Simulation summary

Within PBEsol, In2BSbAs2 (space group No. 44) (ε_biax = -1.5% in the (001) plane) is found to have a volume of 23.9 Å³/atom.
CoNiSi2 (space group P21) (-2.4% uniaxial strain along [100]) was studied in PBEsol, where its volume equals 10.7 Å³/atom.
Within PET-OMat-S (machine-learned potential), cubic perovskite SnCaO3 is found to have a volume of 13.5 Å³/atom. Experimentally, it has a volume of 10.97 Å³/atom (diffraction).
ReMo3S8 (space group No. 44) (ε_biax = -1% in the (001) plane) was studied in LDA, where its volume equals 16.4 Å³/atom.
Within MACE-MPA-0 (machine-learned potential), MoCo (space group P4/mmm) is found to have a volume of 13.4 Å³/atom.
ZrTiN2 (space group P4/mmm) was studied in PBEsol, where its volume equals 10.7 Å³/atom.
NbW2Ge2Si4 (space group No. 12) was studied in r2SCAN, where its volume equals 14.3 Å³/atom.
Within vdW-DF-cx, Zn2SSe (space group No. 160) is found to have a volume of 21.1 Å³/atom.
BiSbTe2 (space group No. 156) was studied in PBE+D3(BJ), where its volume equals 32.4 Å³/atom.
Sn2ZnCdO6 (space group No. 146) (ε_biax = -0.75% in the (10-10) plane) was studied in MACE-MPA-0+D3(BJ) (machine-learned potential), where its volume equals 12.3 Å³/atom.
BiAlSb2Te6 (space group R3m) (+1.6% biaxial strain in the (0001) plane) was studied in rev-vdW-DF2, where its volume equals 32.1 Å³/atom.
Within rSCAN, Nb (space group Im-3m) is found to have a volume of 17.9 Å³/atom. In experiments on Nb (Im-3m), the volume is 17.98 Å³/atom (diffraction).
AlBNAs (space group R3m) was studied in LDA, where its volume equals 12.2 Å³/atom.
Within PBE, Li3As (space group No. 225) is found to have a volume of 14.4 Å³/atom. Measurements on Li3As (P63/mmc) find a volume of 16.27 Å³/atom (diffraction).
Nb2CN (space group No. 44) (ε_biax = +1.5% in the (010) plane) was studied in PET-MAD-S 1.6 (machine-learned potential), where its volume equals 11.5 Å³/atom.
Within MACE-MPA-0 (machine-learned potential), Sn2Cu3Mn3 (space group No. 187) is found to have a volume of 15.0 Å³/atom.
NaNbN2 (space group R-3m) (-1% uniaxial strain along [1-100]) was studied in PBE, where its volume equals 12.0 Å³/atom.
Within MACE-MPA-0 (machine-learned potential), RuCePO (space group No. 129) (at 10 gigapascals) is found to have a volume of 15.0 Å³/atom.
Within PBEsol, rock-salt ZrN is found to have a volume of 11.8 Å³/atom. When it is measured, the volume is 11.99 Å³/atom (diffraction).
MoW3S3Se5 (space group No. 156) (ε_biax = -2.4% in the (0001) plane) was studied in CHGNet 0.3.0+D3(BJ) (machine-learned potential), where its volume equals 18.4 Å³/atom.
Within PBE, PtNiAl3 (space group P3m1) (-0.8% uniaxial strain along [1-100]) is found to have a volume of 15.1 Å³/atom.
Within MEAM (force field), Ni9Fe2Mn (space group No. 123) is found to have a volume of 11.3 Å³/atom.
HfSi5N8 (space group I-4) was studied in GFN1-xTB (tight binding), where its volume equals 11.0 Å³/atom.
Within PBE, Au2VDy2 (space group No. 127) is found to have a volume of 23.1 Å³/atom.
Ge7Si3 (space group R3m) was studied in GFN1-xTB (tight binding), where its volume equals 23.6 Å³/atom.
Within SevenNet-0 (machine-learned potential), ZrHfO4 (space group No. 115) is found to have a volume of 11.5 Å³/atom.
Within PBE+U, CrNiAgO4 (space group No. 11) is found to have a volume of 12.0 Å³/atom.
RuO2 (space group No. 136) was studied in PBEsol, where its volume equals 10.3 Å³/atom. In experiments on RuO2 (P42/mnm), the volume is 10.46 Å³/atom (diffraction).
Na3SbAs2Cl2 (space group No. 42) (at 4.5 gigapascals) was studied in MACE-MPA-0 (machine-learned potential) (remark: doubtful: it relaxed to a cell whose proportions differ from the given one's by over 8%), where its volume equals 22.1 Å³/atom.
Within r2SCAN+D3(BJ), InSc2YN4 (space group No. 119) (ε_biax = +0.75% in the (001) plane) is found to have a volume of 12.6 Å³/atom.
Within PET-OMat-S (machine-learned potential), Hg5Mg3Se2Te6 (space group No. 160) is found to have a volume of 34.3 Å³/atom.
InI3 (space group No. 14) (ε_biax = -3% in the (001) plane) was studied in PET-MAD-S 1.6+D3(BJ) (machine-learned potential), where its volume equals 41.5 Å³/atom.